Li2MnV3O8 (R3m) (-1.5% uniaxial strain along [0001]) was studied in revTPSS, where its magnetic moment equals 0.6 μB per atom. B3GaN2P2 (P3m1, No. 156) was studied in PET-OMat-S (machine-learned potential), where its lowest optical phonon at the zone centre (negative if imaginary) equals 135.7 cm⁻¹. Ti5C2N3 (C2/m) was studied in PBE+SOC, where its density of states within about 0.2 eV of the Fermi level equals 0.348 states/eV per atom. Within PBE+U, GeO6Pb2 (C222, No. 21) (remark: doubtful) is found to have a hole mass (harmonic mean over directions) of 7.733 m_e. Within GFN1-xTB (tight binding), In6PNAs4 (Pmm2) (-2.4% biaxial strain in the (001) plane) is found to have an energy relative to the unstrained cell of 5.467 meV/atom and a mean in-plane stress, positive in tension of -1.459 GPa. Ca6NiAu7 (R-3) was studied in DFT-PBE, where its volume equals 23 Å³ per atom. Within PBE+D3(BJ), CdN2Si (R3m, No. 160) is found to have a shear modulus (Hill average) of 60.57 GPa, a Young's modulus (Hill average) of 159.7 GPa, an elastic constant C11 of 217.0 GPa, an elastic constant C12 of 94.16 GPa, an elastic constant C13 of 90.45 GPa and an elastic constant C33 of 362.7 GPa. Within DFT-PBE, RhCo2Ni (Pmm2) (-1.2% uniaxial strain along [010]) is found to have a volume of 12 Å³ per atom. L12 MnNi3 was studied in DFT (LDA), where its volume equals 10 Å³ per atom. Experimentally, it has a volume of 11.60 Å³/atom (diffraction). Within PET-OMat-S (machine-learned potential), MgO3Si ilmenite (+1% axial strain in the [0001] direction) (remark: without LO-TO splitting) is found to have a highest zone-center phonon of 754 cm⁻¹. In experiments on unstrained MgO3Si (R-3), the highest zone-centre phonon is 802 cm⁻¹ (powder, 293 K, Raman spectroscopy). A free-standing 2D crystal of CdO2Pb (-1% in-plane biaxial strain) was studied in rev-vdW-DF2 (remark: doubtful), where its electron affinity equals 2.8 eV. Within r²SCAN0, Hf2S3Se3Ti (P3m1, No. 156) (+2.4% biaxial strain in (0001), no Poisson relaxation) is found to have a computed smallest direct gap of 1.837 eV. Within HSE03, Ge3NaP3 (Pmc21, No. 26) (-3% biaxial strain in (001), no Poisson relaxation) is found to have a computed smallest direct gap of 2.095 eV. Within DFT (r2SCAN), CsFeS2 (Immm) is found to have a largest spin moment on one atom of 3.291 μB. AlGaInSb3 (P3m1, No. 156) was studied in PET-MAD-S 1.6 (machine-learned potential), where its elastic constant C44 equals 20.33 GPa. B2Co3Zr (P6/mmm, No. 191) was studied in AM05, where its density of states within about 0.2 eV of the Fermi level equals 0.501 states/eV per atom.